Simulation summary

Calculations on NO3Cl in No. 4 with rev-vdW-DF2 yield a calculated least direct gap of 3.07 eV.

With DFT (r2SCAN), we obtain for Co3Be2P in No. 164 a largest atomic moment of 0.47 μB, a magnetisation of 0.00 T, a size of the spin polarisation at Fermi level of 0.0 % and a lead of parallel spins over the best other order of -9 meV per magnetic atom.

With HSEsol, we obtain for SrH2 in R-3m a net moment of 0.00 μB per atom.

With DFT (PBE), we obtain for Na2Zn2O3 in No. 14 a density of 4.01 g/cm³, an energy above competing phases of -14 meV/atom and a cohesive energy of 3.36 eV/atom.

With DFT (PBE), we obtain for HfSiS in No. 129 a shear modulus of 92 GPa and a Young's modulus of 223 GPa.

Calculations on Ni2BeSi2 in No. 164 with DFT (PBEsol) yield a density of 5.43 g/cm³ and a states at Fermi level of 0.22 per eV per atom.

With DFT (r2SCAN), we obtain for CaLu2O4 in No. 160 a volume of 13.7 Å³ per atom. As measured, CaLu2O4 (Pnma) has a volume of 13.29 Å³/atom (diffraction).

Calculations on PbS in No. 62 with r2SCAN+rVV10 yield a volume of 26.2 Å³ per atom. In the lab, PbS (Fm-3m) shows a volume of 25.91 Å³/atom (150 K, diffraction).

With DFT (r2SCAN), we obtain for dolomite CaMg(CO3)2 in No. 148 a net moment of 0.00 μB per atom.

With DFT (PBE), we obtain for Hf3GeB4 in No. 187 a volume of 12.2 Å³ per atom.

Calculations on Ca2FeMoO6 in P21/c with DFT (PBE) yield an energy of formation of -2.30 eV per atom.

With BEEF-vdW against the same mixture, we obtain for ZrBe2 in No. 191 (compare: mixture) an energy in BEEF-vdW above the mixture of its competing phases of 24 meV per atom.

With r2SCAN+U, we obtain for NaLa4NiO8 in No. 12 a density of 6.54 g/cm³ and an energy above competing phases of 26 meV/atom.

Calculations on Cr2BF9 in No. 213 with r2SCAN+U+rVV10 (remark: the magnetic order is undecided) yield a largest atomic moment of 2.42 μB and a magnetisation of 0.47 T.

With DFT (PBE), we obtain for RbMgBi in P4/nmm a density of 4.77 g/cm³, an energy above competing phases of -204 meV/atom and a cohesive energy of 2.08 eV/atom.

Calculations on MgB4 in No. 62 with r2SCAN+rVV10 yield a calculated band gap of 0.43 eV.

With DFT (PBE), we obtain for Na4(N3)I3 in No. 164 a net moment of 0.00 μB per atom.

With r2SCAN+rVV10, we obtain for GdGaCl in No. 164 a volume of 24.4 Å³ per atom.

With DFT (PBE), we obtain for rock salt InAs a density of 6.63 g/cm³, an energy above competing phases of 202 meV/atom, a cohesive energy of 2.68 eV/atom and a states at Fermi level of 0.64 per eV per atom. Experiment gives InAs (F-43m) a cohesive energy of 2.82 eV per atom (enthalpy of atomisation). Experiment gives InAs (cubic, F-43m) a density of 5.667 g/cm³ (300 K).

With hybrid DFT (HSE06), we obtain for SrAlPbH in No. 156 a calculated band gap of 0.82 eV.

Calculations on Th2Po in P4/nmm with r2SCAN+rVV10 yield a calculated band gap of 0.00 eV.

Calculations on Ac2ZnZrO6 in No. 12 with hybrid DFT (HSE06) yield a net moment of 0.00 μB per atom.

With DFT (PBE), we obtain for LiMnCrS4 in No. 74 an energy of formation of -0.81 eV per atom.

Calculations on ErIr4B4 in No. 86 with DFT (PBE) (remark: 4f moments left out) yield a net moment of 0.00 μB per atom.

With r2SCAN+rVV10, we obtain for Pb(OH)4 in No. 4 (non-spin-polarized) a volume of 9.1 Å³ per atom.

With r2SCAN+rVV10, we obtain for antifluorite K2S a net moment of 0.00 μB per atom.

Calculations on KNi2Te3 in R-3m with DFT (PBE) yield an energy of formation of -0.38 eV per atom.

Calculations on TiNiB2 in No. 62 with DFT (PBE) yield a bulk modulus of 237 GPa.

Calculations on Li2Fe5S8 in P1 with DFT (r2SCAN) yield an energy of formation of -0.73 eV per atom.

Calculations on CaMg4SnSb2 in No. 166 with vdW-DF-cx yield a volume of 27.1 Å³ per atom.

With r2SCAN+U, we obtain for V3O4 in No. 43 a volume of 10.2 Å³ per atom.

With DFT (r2SCAN), we obtain for NaFeSe2 in No. 122 a largest atomic moment of 3.48 μB, a magnetisation of 0.00 T and a lead of parallel spins over the best other order of -451.3 meV per magnetic atom.